{"compound": "ordered PbS0.2Te0.8", "space_group": "I4/mmm, tetragonal", "system": "external pressure of 0.5 GPa", "method": "PBE", "average electron effective mass [m_0]": 0.19}
{"compound": "TiMoNi3Al3", "space_group": "R3m, rhombohedral", "method": "PW91", "calculated energy gap [eV]": 0.00}
{"compound": "InAg3O2", "space_group": "Cmme, orthorhombic", "system": "external pressure of 8 GPa", "method": "r2SCAN", "length of lattice vector a [Å]": 6.165, "b-axis lattice constant [Å]": 8.375, "lattice constant c [Å]": 7.285, "D_calc [g/cm^3]": 8.308, "average nearest-neighbor distance [Å]": 2.117, "minimum distance from Ag to its nearest neighbors [Å]": 2.099}
{"compound": "ordered CdS0.5Se0.5", "space_group": "Amm2, orthorhombic", "method": "r²SCAN+rVV10", "E_form [eV per atom]": -0.57}
{"compound": "Bi4AsTe4I", "space_group": "C2/m, monoclinic", "method": "PBE+D3(BJ)", "length of lattice vector a [Å]": 20.06, "b-axis lattice constant [Å]": 4.334, "lattice constant c [Å]": 7.619, "D_calc [g/cm^3]": 7.808, "average nearest-neighbor distance [Å]": 3.067, "lattice parameter β (conventional cell) [deg]": 96.14}
{"compound": "NbNi9In2", "space_group": "P4/mmm", "method": "PET-OMat-S (machine-learned potential)", "volume [Å³ per atom]": 12.8}
{"compound": "ordered Cd0.5Zn0.5Te", "space_group": "Cm, monoclinic", "method": "GLLB-SC", "average electron effective mass [m_0]": 0.09}
{"compound": "ordered In0.125Ga0.875P", "space_group": "P3m1, trigonal", "system": "(0001) biaxial strain, ε = +3%", "method": "HSE06@PBE", "calculated minimum direct band gap [eV]": 1.330}
{"compound": "WNi2Al", "space_group": "Fm-3m, cubic", "method": "r2SCAN", "E_form [eV per atom]": -0.14}
{"compound": "GdNaInHg", "space_group": "P4/nmm, tetragonal", "method": "PET-OMat-S (machine-learned potential)", "modulus of rigidity (Hill average) [GPa]": 18.54, "isotropic Young's modulus in the Voigt–Reuss–Hill (VRH) scheme [GPa]": 47.85, "second-order elastic constant C11 [GPa]": 66.84, "second-order elastic constant C12 [GPa]": 15.87, "second-order elastic constant C13 [GPa]": 31.41, "second-order elastic constant C33 [GPa]": 50.86}
{"compound": "ordered WS1.75Te0.25", "space_group": "P3m1, trigonal", "system": "-3% [11-20] uniaxial strain", "method": "PET-OMAD-S+D3(BJ) (machine-learned potential)", "volume [Å³ per atom]": 17.0}
{"compound": "ilmenite LN", "measured": "volume = 11.26 Å³/atom (diffraction)", "method": "PBE", "volume [Å³ per atom]": 11.5}